HSE06@PBE gives Rb$_{4}$Br$_{3}$Cl (Im-3m) (same cell size and shape as Cs$_{4}$Br$_{3}$Cl) a calculated minimum direct band gap of 5.062 eV. r2SCAN meta-GGA gives the titanium platinum nickel silicide Ti$_{4}$PtNi$_{3}$Si$_{4}$ (Pm) ((001) in-plane biaxial strain of -1.2%) a strain energy per atom of 4.434 meV atom⁻¹ and an average in-plane stress (σ$_{xx}$ + σ$_{yy}$)/2 (tensile > 0) of -4.452 GPa. Experimentally, MgZnO2 (alloy, P63mc) has a band gap of 4.5 eV (film). HSE06@PBE predicts that the magnesium zinc oxide MgZnO$_{2}$ (P3m1) has a calculated minimum direct band gap of 3.300 eV. DFT (PBE) predicts that the Nb-W compound NbW$_{3}$ (P4/mmm) has a near-Fermi-level density of states (DOS, window half-width ≈ 0.2 eV) of 0.378 states/eV per atom and an avg. Fermi velocity v$_{F}$ of 8.027 10⁵ m/s. In the lab, Cu2O (Pn-3m) shows a band gap of 2.1 eV (direct). LDA+U gives cuprite (dicopper oxide) a calculated energy band gap of 1.07 eV. MACE-MPA-0 (machine-learned potential) predicts that CuBiSCl$_{2}$ (Cmcm) (-1% strain applied along the [010] axis) has a min. optical phonon freq. at Γ (imag. as negative) of -45.84 cm⁻¹. DFT (PBE) gives cubic boron monoarsenide (F-43m) ((001) in-plane biaxial strain of -2.4%) a strain energy per atom of 16.07 meV atom⁻¹ and an average in-plane stress (σ$_{xx}$ + σ$_{yy}$)/2 (tensile > 0) of -7.894 GPa. LDA (VWN) predicts that the tin tungsten molybdenum sulfide SnW$_{2}$MoS$_{8}$ (P3m1) has a near-Fermi-level density of states (DOS, window half-width ≈ 0.4 eV) of 0.083 states/eV per atom. Experiment gives TiO2 (P42/mnm) an electronic permittivity of 7.3 (rutile, square of refractive index) and a refractive index of 2.616 (rutile, at 589 nm, lower of two principal indices). DFT-LDA gives rutile TiO2 (P42/mnm) a min. optical phonon freq. at Γ (imag. as negative) of 110.3 cm⁻¹, an average electronic part of the relative permittivity of 8.027 and a mean long-wavelength refractive index of 2.833. As measured, In0.25Ga0.75N (alloy, wurtzite, P63mc) has a band gap of 2.71 eV (film, spectroscopic ellipsometry). PBE0 predicts that luzonite-type InGa$_{3}$N$_{4}$ has a calculated energy band gap of 2.56 eV. In experiments on Ni3Mn (Pm-3m), the ordered moment is 3.15 μB (for Mn, atomically ordered alloy, approximate value). DFT-LDA predicts that Cu3Au-type Ni$_{3}$Mn has a near-Fermi-level density of states (DOS, window half-width ≈ 0.2 eV) of 1.310 states/eV per atom, a near-E$_{F}$ spin polarization of 22.84 % and a largest local spin magnetic moment μ$_{spin}$ of 2.776 Bohr magnetons. DFT (PBEsol) predicts that the strontium magnesium sulfide SrMgS$_{2}$ (P4/mmm) (same cell size and shape as SrMgSe$_{2}$) has a conduction-band effective mass of 0.17 m0.